DFT results

When TiZrSrBaO6 in I-4, No. 82 is calculated with PBE, the heat of formation is -3.2 eV/atom.

When tetragonal perovskite strontium hafnium oxide is calculated with r2SCAN, the heat of formation is -3.6 eV/atom. Experimentally, SrHfO3 (Pnma) has a formation enthalpy of -1784 kJ/mol (298 K, Kubaschewski's thermochemical tables).

We ran LDA on Cs2Se3 in Cmc21, No. 36 and found that its heat of formation is -0.9 eV/atom.

We ran PBEsol+D3 on silver(I) carbonate (Ag2CO3) in P63/mmc, No. 194 and found that its heat of formation is -0.7 eV/atom. Experimentally, Ag2CO3 (monoclinic, P21/m) has a formation enthalpy of -506 kJ/mol (298 K).

When CSi3 in R3m, No. 160 is calculated with PBEsol, the heat of formation is 0.3 eV/atom.

We ran PBEsol on aluminium sulphide (Al2S3) in R-3c, No. 167 and found that its heat of formation is -1.1 eV/atom. In the lab, Al2S3 (P61) shows a formation enthalpy of -172.9 kcal/mol, or -1.5 eV/atom (298 K, combustion microbomb calorimetry).

We ran PBE on thallium bismuth diselenide (TlBiSe2) in R-3m, No. 166 and found that its heat of formation is -0.5 eV/atom.

When Al12W in Im-3, No. 204 is calculated with PET-OMat-S (machine-learned potential), the heat of formation is -0.1 eV/atom.